* C10H12O8 [P-1]: HSE06+D3 cell length a 4.973 Å, unit-cell parameter b 7.238 Å, c 8.590 Å, crystal density 1.500 g/cc, average nearest-neighbor distance ⟨dNN⟩ 1.167 Å, min. C–1NN distance 1.083 Å
* hexagonal trilithium antimonide, (0001)-plane biaxial strain: +2.4%: DFT-PBEsol cell length a 4.754 Å, c 8.252 Å, crystal density 2.932 g/cc, average nearest-neighbor distance ⟨dNN⟩ 2.718 Å, min. Sb–1NN distance 2.745 Å, distance from Sb to its farthest first-shell neighbor 3.057 Å; vs lab value: unstrained Li3Sb (α, D0_18, P63/mmc): a = 4.701, c = 8.309 Å; unstrained Li3Sb (α, P63/mmc): density 2.98 g/cm³ (X-ray density)
* Sc3Te2Se2 [C2/m]: DFT-r2SCAN cell length a 13.08 Å, unit-cell parameter b 3.927 Å, c 7.020 Å, crystal density 5.109 g/cc, average nearest-neighbor distance ⟨dNN⟩ 2.785 Å, conventional unit-cell parameter β 98.93 deg
* Al3In3Se2Te4 [Cm], (001)-plane biaxial strain: +1%: HSE06+D3 cell length a 19.07 Å, unit-cell parameter b 4.094 Å, c 10.58 Å, crystal density 4.596 g/cc, average nearest-neighbor distance ⟨dNN⟩ 2.632 Å, min. Al–1NN distance 2.505 Å
* CdMg2GeO4 [Cm]: rev-vdW-DF2 cell length a 4.369 Å, unit-cell parameter b 4.264 Å, c 10.95 Å, crystal density 4.846 g/cc, average nearest-neighbor distance ⟨dNN⟩ 2.057 Å, conventional unit-cell parameter β 91.39 deg
* NbTaCN [R-3m], +1.2% [0001] uniaxial strain: DFT-r2SCAN cell length a 3.139 Å, c 31.27 Å, crystal density 11.20 g/cc, average nearest-neighbor distance ⟨dNN⟩ 2.197 Å, min. Ta–1NN distance 2.151 Å, distance from Ta to its farthest first-shell neighbor 2.303 Å
* caesium hydride [Pm-3m], (111)-plane biaxial strain: +2%: DFT-PBEsol cell length a 3.763 Å, crystal density 4.178 g/cc, average nearest-neighbor distance ⟨dNN⟩ 3.184 Å, min. H–1NN distance 3.184 Å, distance from H to its farthest first-shell neighbor 3.283 Å, strain component in the direction normal to (111) -1.429 %; vs lab value: unstrained CsH (Pm-3m): a = 3.82 Å (powder, 100 K); unstrained CsH (rock salt, Fm-3m): density 3.41 g/cm³ (X-ray density)
* CoGaF6 [R-3], -0.75% [0001] uniaxial strain: DFT-r2SCAN cell length a 4.941 Å, c 13.13 Å, crystal density 4.355 g/cc, average nearest-neighbor distance ⟨dNN⟩ 1.898 Å, min. Ga–1NN distance 1.896 Å, distance from Ga to its farthest first-shell neighbor 1.896 Å
* In3Au4Sb3 [P3m1], (0001)-plane biaxial strain: +1%: DFT-r2SCAN cell length a 4.631 Å, c 13.15 Å, crystal density 10.18 g/cc, average nearest-neighbor distance ⟨dNN⟩ 2.832 Å, min. Au–1NN distance 2.780 Å, distance from Au to its farthest first-shell neighbor 3.184 Å
* Ag2GeS3 [Imm2]: DFT-PBEsol cell length a 3.823 Å, unit-cell parameter b 11.64 Å, c 5.838 Å, crystal density 4.916 g/cc, average nearest-neighbor distance ⟨dNN⟩ 2.323 Å; vs lab value: Ag2GeS3 (orthorhombic, Cmc21): density 4.82 g/cm³ (experimental)
* Ca4Mg2As2BiSb [Cm]: DFT-r2SCAN cell length a 16.60 Å, unit-cell parameter b 4.429 Å, c 7.726 Å, crystal density 4.031 g/cc, average nearest-neighbor distance ⟨dNN⟩ 2.829 Å, conventional unit-cell parameter β 90.24 deg
* MnFe2SiGe [P2/m]: DFT-r2SCAN cell length a 6.573 Å, unit-cell parameter b 3.952 Å, c 10.26 Å, crystal density 6.665 g/cc, average nearest-neighbor distance ⟨dNN⟩ 2.418 Å, conventional unit-cell parameter β 90.11 deg
* BiRh4P3S4 [R3]: DFT-HSE06 cell length a 8.259 Å, c 9.767 Å, crystal density 7.269 g/cc, average nearest-neighbor distance ⟨dNN⟩ 2.260 Å
* VSe5 [Cmcm], FM spin arrangement: r2SCAN+D3(BJ) cell length a 3.570 Å, unit-cell parameter b 13.37 Å, c 11.92 Å, crystal density 5.205 g/cc, average nearest-neighbor distance ⟨dNN⟩ 2.471 Å
* PdPt2Ni2Ru [I-4m2]: DFT-PBEsol cell length a 3.720 Å, c 22.88 Å, crystal density 15.00 g/cc, average nearest-neighbor distance ⟨dNN⟩ 2.626 Å
* BiSnIn [Pnma]: DFT-r2SCAN cell length a 9.687 Å, unit-cell parameter b 3.273 Å, c 11.14 Å, crystal density 8.323 g/cc, average nearest-neighbor distance ⟨dNN⟩ 3.185 Å, min. Bi–1NN distance 3.141 Å
* rubidium hexafluoroscandate [Fm-3m]: DFT-HSE06 cell length a 9.331 Å, crystal density 3.396 g/cc, average nearest-neighbor distance ⟨dNN⟩ 2.341 Å
* C8H7ClO2Ru [P-1]: HSE06+D3 cell length a 6.851 Å, unit-cell parameter b 7.665 Å, c 9.500 Å, crystal density 1.980 g/cc, average nearest-neighbor distance ⟨dNN⟩ 1.224 Å, min. C–1NN distance 1.077 Å
* BeZnTe2 [Pna21]: DFT-PBEsol cell length a 7.096 Å, unit-cell parameter b 8.230 Å, c 6.772 Å, crystal density 5.535 g/cc, average nearest-neighbor distance ⟨dNN⟩ 2.475 Å
* SnMn3Ge2 [P6/mmm]: DFT-PBEsol cell length a 5.223 Å, c 3.913 Å, crystal density 7.701 g/cc, average nearest-neighbor distance ⟨dNN⟩ 2.494 Å
* Ga4CoRuSc3 [P-6], (0001)-plane biaxial strain: -1.6%: DFT-r2SCAN cell length a 7.112 Å, c 3.312 Å, crystal density 6.566 g/cc, average nearest-neighbor distance ⟨dNN⟩ 2.597 Å, min. Sc–1NN distance 2.630 Å, distance from Sc to its farthest first-shell neighbor 3.312 Å
* HfV2Ta6C6 [Immm], -1.2% biaxial strain in the (010) plane: DFT-r2SCAN cell length a 4.379 Å, unit-cell parameter b 9.258 Å, c 9.193 Å, crystal density 12.81 g/cc, average nearest-neighbor distance ⟨dNN⟩ 2.106 Å, min. Hf–1NN distance 2.203 Å
* MgCd4Zn3S8 [P3m1]: DFT-HSE06 cell length a 4.014 Å, c 26.40 Å, crystal density 4.176 g/cc, average nearest-neighbor distance ⟨dNN⟩ 2.427 Å
* In6N4PAs [P3m1]: DFT-r2SCAN cell length a 3.740 Å, c 18.80 Å, crystal density 6.203 g/cc, average nearest-neighbor distance ⟨dNN⟩ 2.234 Å, min. P–1NN distance 2.440 Å, distance from P to its farthest first-shell neighbor 2.571 Å
* NbInS3 [P2_1/m]: r2SCAN+D3(BJ) cell length a 7.715 Å, unit-cell parameter b 3.352 Å, c 8.108 Å, crystal density 5.158 g/cc, average nearest-neighbor distance ⟨dNN⟩ 2.621 Å, conventional unit-cell parameter β 111.1 deg
* VHf2S2Se4 [Cm], (001)-plane biaxial strain: -1%: r2SCAN+D3(BJ) cell length a 18.50 Å, unit-cell parameter b 3.573 Å, c 6.081 Å, crystal density 6.509 g/cc, average nearest-neighbor distance ⟨dNN⟩ 2.525 Å, min. Se–1NN distance 2.530 Å
* Ti3ZrSi2 [Fmm2]: DFT-r2SCAN cell length a 5.027 Å, unit-cell parameter b 8.980 Å, c 8.751 Å, crystal density 4.893 g/cc, average nearest-neighbor distance ⟨dNN⟩ 2.619 Å
* Ta3Au [Cmmm], at 8 GPa: DFT-r2SCAN cell length a 3.450 Å, unit-cell parameter b 4.374 Å, c 9.042 Å, crystal density 18.01 g/cc, average nearest-neighbor distance ⟨dNN⟩ 2.785 Å, average of the 14 shortest interatomic distances from the Au site 2.994 Å
* Pt2NbSe4Te2 [Cm], -0.5% [010] uniaxial strain: r2SCAN+rVV10 cell length a 19.14 Å, unit-cell parameter b 3.685 Å, c 6.070 Å, crystal density 8.179 g/cc, average nearest-neighbor distance ⟨dNN⟩ 2.548 Å, min. Se–1NN distance 2.445 Å
* Cu2RbKC4 [P4/mmm]: DFT-r2SCAN cell length a 4.395 Å, c 19.66 Å, crystal density 2.622 g/cc, average nearest-neighbor distance ⟨dNN⟩ 1.874 Å
* Al2YInN4 [P3m1], (0001)-plane biaxial strain: -1.5%: DFT-PBEsol cell length a 3.320 Å, c 11.06 Å, crystal density 4.936 g/cc, average nearest-neighbor distance ⟨dNN⟩ 1.979 Å, min. Y–1NN distance 2.129 Å, distance from Y to its farthest first-shell neighbor 2.269 Å
* Co2IrNb [Amm2], +1% [010] uniaxial strain: DFT-r2SCAN cell length a 4.218 Å, unit-cell parameter b 5.399 Å, c 9.135 Å, crystal density 12.87 g/cc, average nearest-neighbor distance ⟨dNN⟩ 2.556 Å, min. Co–1NN distance 2.531 Å